r2SCAN and HSE06 predicts that SrZnIrO₅ (C2/c) has a static εr of 23.7. r2SCAN gives germanium disulphide (I4̄2d) (at 600 K) a 3rd-order/2nd-order force ratio in percent for thermal displacements with classical statistics of 23, a four-phonon percentage of the total scattering rate of heat-carrying phonons of 22 and a percentage contribution of tunneling to thermal conductivity of 4. r2SCAN and HSE06 predicts that BaCuV2O7 (Pnma) has a maximum polar-mode LO frequency ωLO of 1059 cm^-1. r2SCAN+rVV10 gives Li₂HgGeSe₄ (I4̄2m) an rms atomic displacement of lithium per Cartesian direction at 298 K of 0.160 Å, an rms atomic displacement of mercury per Cartesian direction at 298 K of 0.168 Å, an rms atomic displacement of germanium per Cartesian direction at 298 K of 0.111 Å and an rms atomic displacement of selenium per Cartesian direction at 298 K of 0.129 Å. r2SCAN predicts that Sr₂YCu₂AlO₇ (Ima2) has an rms atomic displacement of strontium per Cartesian direction at 0 K of 0.041 Å, an rms atomic displacement of yttrium per Cartesian direction at 0 K of 0.036 Å, an rms atomic displacement of copper per Cartesian direction at 0 K of 0.039 Å, an rms atomic displacement of aluminum per Cartesian direction at 0 K of 0.044 Å and an rms atomic displacement of oxygen per Cartesian direction at 0 K of 0.059 Å. r2SCAN with spin–orbit coupling gives C20H12FeN8Pd (P-1) a thermoelectric power of the undoped crystal at 900 K with density-of-states scattering of 829 μV K⁻¹. r2SCAN gives CaAl2S4 (Pnma) (at 300 K) a wavenumber below which modes carry 50% of the heat in a polycrystal with 100 nm grains of 69 cm^-1 and a wavenumber below which modes carry 90% of the heat in a polycrystal with 100 nm grains of 203 cm^-1. HSE06 with spin–orbit coupling predicts that monoclinic BaBiO3 (C2/m) has an intrinsic electrical conductivity in the most conductive direction divided by the relaxation time at 600 K of 0.050 ×10¹⁸ per Ω m s, an intrinsic electrical conductivity in the most conductive direction divided by the relaxation time at 900 K of 0.56 ×10¹⁸ per Ω m s, a σ2/τ (undoped, 600 K) of 0.035 ×10¹⁸ per Ω m s, a σ2/τ (undoped, 900 K) of 0.42 ×10¹⁸ per Ω m s, an intrinsic conductivity per relaxation time σ/τ at 600 K along the least conductive axis of 0.029 ×10¹⁸ per Ω m s and an intrinsic conductivity per relaxation time σ/τ at 900 K along the least conductive axis of 0.36 ×10¹⁸ per Ω m s. r2SCAN with spin–orbit coupling predicts that electrons in AgHg2GaS4 (I-42m) (remark: The undoped crystal's own electrons and holes change the coefficient by 10 μV/K or more up to 10¹⁸ per cm³ at 900 K, and the second set's often at heavier doping and lower temperature too. Those values hang on the gap, and on giving electrons and holes the same relaxation time. r2SCAN usually makes a gap too narrow. HSE06 gives these bands a gap of 1.20 eV) has a maximum power factor divided by relaxation time at room temperature of 1.1 ×10¹⁰ W/(m K² s), a maximum power factor divided by relaxation time at 600 K of 3.2 ×10¹⁰ W/(m K² s) and a maximum power factor divided by relaxation time at 900 K of 5.8 ×10¹⁰ W/(m K² s). r2SCAN+U gives Ba₃Ta₂VO₉ (P3̄m1) (remark: without LO-TO splitting) a maximum zone-center phonon frequency (no LO-TO splitting) of 794 cm^-1. r2SCAN gives HfZr3O8 (I-42m) (at 300 K) an ω at 50% κph accumulation of 172 cm^-1 and an ω at 90% κph accumulation of 462 cm^-1. r2SCAN+U predicts that AgNiAlF₆ (P3̄1c) has an rms atomic displacement of silver per Cartesian direction at 0 K of 0.047 Å, an rms atomic displacement of nickel per Cartesian direction at 0 K of 0.044 Å, an rms atomic displacement of aluminum per Cartesian direction at 0 K of 0.048 Å and an rms atomic displacement of fluorine per Cartesian direction at 0 K of 0.063 Å. HSE06 gives the XPS Y 3d5/2 signal of yttrium cyanamide (C2/m) a binding energy relative to the valence band maximum of 155.08 eV. Experiment gives Sn3(PO4)F3 (R3) a volume of 17.34 Å³/atom (diffraction). r2SCAN gives Sn3(PO4)F3 (R3) a volume of 17.4 Å³ per atom. r2SCAN with spin–orbit coupling predicts that holes in LiLa2HO3 (Immm) has a Seebeck coefficient at 600 K and a carrier concentration of 1e+18 cm⁻³ of 639 μV K⁻¹, a Seebeck coefficient at 600 K and a carrier concentration of 1e+19 cm⁻³ of 440 μV K⁻¹, a Seebeck coefficient at 600 K and a carrier concentration of 1e+20 cm⁻³ of 242 μV K⁻¹ and a Seebeck coefficient at 600 K and a carrier concentration of 1e+21 cm⁻³ of 62 μV K⁻¹. r2SCAN+U+rVV10 gives CoTeO₄ (P2/m) (at 300 K) a phononic part of the thermal conductivity for heat flow along the crystallographic a axis of 3.9 W/m-K, a lattice thermal conductivity κl in the b direction of 30 W/m-K and a lattice part of the thermal conductivity along c of 12 W/m-K. r2SCAN+rVV10 and r2SCAN predicts that SnI₂O₆F₂ (P2₁) (remark: signs depend on the cell's orientation) has a piezoelectric strain constant d14 of 1.4 pC/N, a piezoelectric strain constant d16 of -7.6 pC/N, a piezoelectric strain constant d21 of 0.6 pC/N, a piezoelectric strain constant d22 of 2.5 pC/N, a piezoelectric strain constant d23 of -1.6 pC/N and a piezoelectric strain constant d25 of 0.7 pC/N. r2SCAN predicts that Pt₃Bi₂Se₂ (I2₁3) (remark: has imaginary modes) has a lowest phonon frequency ω_min (imaginary shown as negative) of -13 cm^-1 and a max. phonon frequency of 223 cm^-1. r2SCAN predicts that NaCaSiO₃(OH) (P2₁) (remark: signs depend on the cell's orientation) has a piezoelectric strain constant d34 of 0.7 pC/N and a piezoelectric strain constant d36 of 1.6 pC/N. HSE06 with spin–orbit coupling predicts that electrons as charge carriers in platinum disulphide (R3̄m) has a Seebeck coefficient at room temperature and a carrier concentration of 1e+18 cm⁻³ of -552 μV K⁻¹, a Seebeck coefficient at room temperature and a carrier concentration of 1e+19 cm⁻³ of -356 μV K⁻¹, a Seebeck coefficient at room temperature and a carrier concentration of 1e+20 cm⁻³ of -172 μV K⁻¹ and a Seebeck coefficient at room temperature and a carrier concentration of 1e+21 cm⁻³ of -75 μV K⁻¹. r2SCAN with spin–orbit coupling predicts that p-type carriers in Y₄N₂SeS₂ (C2/m) has a Seebeck coefficient at room temperature and a carrier concentration of 1e+18 cm⁻³ of 494 μV K⁻¹, a Seebeck coefficient at room temperature and a carrier concentration of 1e+19 cm⁻³ of 299 μV K⁻¹, a Seebeck coefficient at room temperature and a carrier concentration of 1e+20 cm⁻³ of 128 μV K⁻¹ and a Seebeck coefficient at room temperature and a carrier concentration of 1e+21 cm⁻³ of 30 μV K⁻¹. r2SCAN predicts that AlCr₅Se₈ (F4̄3m) (at 300 K) has a 3rd-order/2nd-order force ratio in percent for thermal displacements with classical statistics of 18, a four-phonon percentage of the total scattering rate of heat-carrying phonons of 4 and a percentage contribution of tunneling to thermal conductivity of 2. r2SCAN+U gives LiSrCoF₆ (P2₁/c) an rms atomic displacement of lithium per Cartesian direction at 298 K of 0.135 Å, an rms atomic displacement of strontium per Cartesian direction at 298 K of 0.095 Å, an rms atomic displacement of cobalt per Cartesian direction at 298 K of 0.090 Å and an rms atomic displacement of fluorine per Cartesian direction at 298 K of 0.125 Å. r2SCAN+rVV10 predicts that Cs3TaS4 (Pnma) (at 300 K) has a wavenumber below which modes carry 50% of the heat in a polycrystal with 100 nm grains of 26 cm^-1 and a wavenumber below which modes carry 90% of the heat in a polycrystal with 100 nm grains of 74 cm^-1. r2SCAN+U gives Ba₂FeScO₅ (P2₁/m) (at 600 K) a wavenumber below which modes carry 50% of the heat in a polycrystal with 100 nm grains of 60 cm^-1 and a wavenumber below which modes carry 90% of the heat in a polycrystal with 100 nm grains of 326 cm^-1. r2SCAN predicts that Sc₄NbRu₅ (P4/mmm) has a plasma frequency along the a axis of 6.2 eV and a ħω_p,c of 4.8 eV. r2SCAN predicts that Lu₁₅ScO₂₄ (C2) has a Fröhlich α (electrons) of 1.69, a binding energy of the electron polaron of 122 meV, an electron polaron effective mass of 0.63 m₀, a dimensionless Fröhlich hole–phonon coupling constant of 4.30, a polaronic binding energy of a hole of 323 meV and a hole polaron effective mass of 9.7 m₀. r2SCAN gives Sr₃Cu₂Sc₂O₅S₂ (I4/mmm) a Fröhlich α (electrons) of 2.36, a binding energy of the electron polaron of 88 meV, an electron polaron effective mass of 0.65 m₀ and an average LO phonon energy of 36 meV. HSE06 with spin–orbit coupling predicts that p-type carriers in Bi₃NbO₇ (P1̄) has a Seebeck coefficient at room temperature and a carrier concentration of 1e+18 cm⁻³ of 590 μV K⁻¹, a Seebeck coefficient at room temperature and a carrier concentration of 1e+19 cm⁻³ of 395 μV K⁻¹, a Seebeck coefficient at room temperature and a carrier concentration of 1e+20 cm⁻³ of 216 μV K⁻¹ and a Seebeck coefficient at room temperature and a carrier concentration of 1e+21 cm⁻³ of 69 μV K⁻¹. HSE06 with spin–orbit coupling predicts that electrons in CuIn2PSe2 (I-4m2) has a Seebeck coefficient at 900 K and a carrier concentration of 1e+18 cm⁻³ of -327 μV K⁻¹ and a Seebeck coefficient at 900 K and a carrier concentration of 1e+19 cm⁻³ of -160 μV K⁻¹. r2SCAN+rVV10 gives spinel Y₂CdS₄ a mean onsite force constant of the yttrium atoms of 146 N/m, a mean onsite force constant of the cadmium atoms of 82 N/m and a mean onsite force constant of the sulfur atoms of 112 N/m. r2SCAN predicts that TiRhSn (Cm) (remark: signs depend on the cell's orientation) has a bare electronic contribution to r33 of 2.44 pm/V, a bare electronic contribution to r23 of 0.78 pm/V, a bare electronic contribution to r51 of 0.11 pm/V, a bare electronic contribution to r42 of 0.80 pm/V, a bare electronic contribution to r31 of 0.16 pm/V and a bare electronic contribution to r21 of 0.20 pm/V.